DFT results

SevenNet-l3i5 (machine-learned potential) run on KLaO2 (P6_3/mmc) finished: VRH shear modulus G = 31.09 GPa, Young's modulus (Voigt–Reuss–Hill average) = 80.82 GPa, c11 = 150.1 GPa, c12 = 57.78 GPa, c13 = 27.53 GPa, c33 = 100.8 GPa
r2SCAN run on Rh2Pd3 (R-3m) finished: cell volume per atom = 14 A^3/atom
PBEsol run on B2 NiMn (Pm-3m), -0.5% biaxial strain in the (001) plane finished: total magnetic moment per atom = 2.1 μB/atom
TPSS run on In6WO12 (R-3), [0001] axis strained uniaxially by +1.2% finished: cell volume per atom = 13 A^3/atom; vs measured: unstrained In6WO12 (R-3): volume 12.19 Å³/atom (diffraction)
TPSS run on RuTi2O6 (P312) finished: total magnetic moment per atom = 0.2 μB/atom
r2SCAN+rVV10 run on Sn2HfS4Se2 (C2/m) (remark: doubtful: it includes the strain energy of another functional's geometry) finished: enthalpy of formation = -0.9 eV atom⁻¹
r2SCAN+D3(BJ)-ATM run on C6H7N3OS (P2_1/c), at 2 gigapascals finished: calculated bandgap energy = 2.4 eV
PBEsol+D3(BJ) run on Na2H11PO8 (Pmn21), +3% uniaxial strain along [100] finished: calculated bandgap energy = 5.4 eV
MACE-MPA-0 (machine-learned potential) run on CdCN2 (R-3m) finished: cell volume per atom = 14 A^3/atom; vs measured: volume 13.10 Å³/atom (diffraction)
LDA+U run on Au2CdSiS3Te (Cm) finished: calculated bandgap energy = 0.2 eV
PBEsol run on Cd4Te2SSe (Cm) finished: directional harmonic mean hole mass ⟨1/m_h*⟩⁻¹ = 0.173 m0
LDA run on bromoform (CHBr3) (P6_3), at 3 gigapascals finished: cell volume per atom = 19 A^3/atom